Simulation summary

Ga2Nb2Fe (No. 127); rSCAN (remark: doubtful: it includes the strain energy of another functional's geometry); heat of formation: -0.23 eV per atom
PtHf3 (No. 223); r2SCAN+rVV10; volume per atom: 19.2 Å^3/atom
PbHgSe2 (I-42d), on the lattice of CdHgSe2; GW (G0W0@HSE06); calculated E_g: 1.49 eV
LaFeIrAsP (C222); HSE06; heat of formation: -0.72 eV per atom
wurtzite cadmium selenide (No. 186), +6.75% [11-20]/[0001] shear strain; HSE06; mean nearest-neighbor separation: 2.654 Å; distance from cadmium to the closest atom in its first coordination shell: 2.654 Å; maximum first-shell Cd–neighbour separation r_max: 2.669 Å
ZrFeF6 (No. 123), ordering with P4/mmm symmetry, 67% of pairs unlike; PBEsol; magnetic moment: 0.50 μB per atom
W2Mo3HfN6 (No. 156); MACE-MPA-0 (machine-learned potential); elastic stiffness coefficient c44: 177.4 GPa; polycrystalline Poisson's ratio ν (Hill average): 0.294; longitudinal wave speed c_L in a polycrystal: 7.013 km s⁻¹; transverse sound velocity v_t of the polycrystalline aggregate: 3.791 km s⁻¹; Debye characteristic temperature from elastic data: 578.1 K
HgSnPb3Se5 (No. 160); PBEsol; calculated E_g: 0.17 eV
Mg2Zr2Mn (I4/mmm), -1% uniaxial strain along [110]; r2SCAN; density of electronic states g(E) within roughly 0.2 eV on either side of the Fermi level: 0.680 states/eV per atom
GaMnHf (No. 107); MACE-MPA-0 (machine-learned potential) (remark: doubtful: it relaxed to a cell whose proportions differ from the given one's by over 8%); heat of formation: -0.26 eV per atom
Al7As3Sb4 (No. 146); r2SCAN; volume per atom: 26.5 Å^3/atom
manganese aluminum (No. 221), uniaxial strain ε = +1.5% along [111]; LDA; volume per atom: 11.9 Å^3/atom
CrB-type scandium monosilicide, at 4 gigapascals; SCAN; calculated E_g: 0.00 eV; vs measured: ScSi (Cmcm) at ambient pressure: band gap = 0 eV (metallic, no gap)
ordered SnS0.5Se1.25Te0.25 (No. 156); LDA; density of electronic states g(E) within roughly 0.4 eV on either side of the Fermi level: 0.198 states/eV per atom
C48H20Cl4 (No. 2); optB86b-vdW; electron effective mass m*: 6.04 m_0
Co5IrMo2 (No. 38), +2.25% [010]/[100] shear strain; r2SCAN; density of electronic states g(E) within roughly 0.2 eV on either side of the Fermi level: 0.577 states/eV per atom; spin polarization near the Fermi level: 16.96 %; maximum local spin moment: 1.144 μB; strain energy E_s: 2.091 meV per atom; shearing stress (τ): 2.459 GPa
Ru2ZrN (No. 129); HSE12s; calculated E_g: 0.00 eV
B4P3Bi (I-42m); optB88-vdW; volume per atom: 13.9 Å^3/atom
AlFeSrSe4 (No. 125), at 1 gigapascals; HSE06; magnetic moment: 0.71 μB per atom
MnP-type vanadium monosulfide, -2.4% (010) biaxial strain; r2SCAN; volume per atom: 13.2 Å^3/atom; vs measured: unstrained VS (Pnma): volume = 14.11 Å³/atom (diffraction)
Ni5Co4Cu3 (No. 25), at 20 gigapascals; r2SCAN; a-axis length: 3.350 Å; length of lattice vector b: 3.469 Å; unit-cell edge length c: 10.36 Å; mass per unit volume: 9.928 g/cc; mean nearest-neighbor separation: 2.396 Å; distance from cobalt to the closest atom in its first coordination shell: 2.386 Å
FeSn2 (I4/mcm), -0.8% biaxial strain in the (001) plane; r2SCAN+rVV10 (remark: doubtful); strain energy E_s: 1.426 meV per atom; average in-plane stress (σ_xx + σ_yy)/2 (tensile > 0): -1.527 GPa
CuNi2Pt4Co (No. 99); EAM (force field); elastic stiffness coefficient c44: 88.35 GPa; polycrystalline Poisson's ratio ν (Hill average): 0.375; longitudinal wave speed c_L in a polycrystal: 4.190 km s⁻¹; transverse sound velocity v_t of the polycrystalline aggregate: 1.873 km s⁻¹; Debye characteristic temperature from elastic data: 269.4 K
Sc2Sr2O5 (No. 123), uniaxial strain ε = -1% along [100]; LDA; electron effective mass m*: 0.75 m_0
Sc2Ca2O5 (No. 123); HSE06; heat of formation: -3.23 eV per atom
HgN6 (No. 14), +1.5% (100) biaxial strain; rev-vdW-DF2; volume per atom: 17.0 Å^3/atom
PtSnTiSe6 (No. 149), at 2 gigapascals; rev-vdW-DF2; calculated E_g: 0.00 eV
IrCo (No. 156); MACE-MPA-0 (machine-learned potential); volume per atom: 13.0 Å^3/atom
Al2CoSO8 (No. 65), +1.6% (001) biaxial strain; HSE12s; maximum local spin moment: 1.167 μB
Ru3FeCa2Si2P2 (No. 5); PBEsol; density of electronic states g(E) within roughly 0.4 eV on either side of the Fermi level: 0.536 states/eV per atom
Sc4TiCd5 (P4/mmm), +1% biaxial strain in the (110) plane, other dimensions held; PET-OMat-S (machine-learned potential); strain energy E_s: 2.201 meV per atom; average in-plane stress (σ_xx + σ_yy)/2 (tensile > 0): 1.600 GPa
Chevrel-phase Mo6NpSe8, (0001) biaxial strain, ε_∥ = +1.5%, ε_⊥ = 0; HSE06; maximum local spin moment: 3.387 μB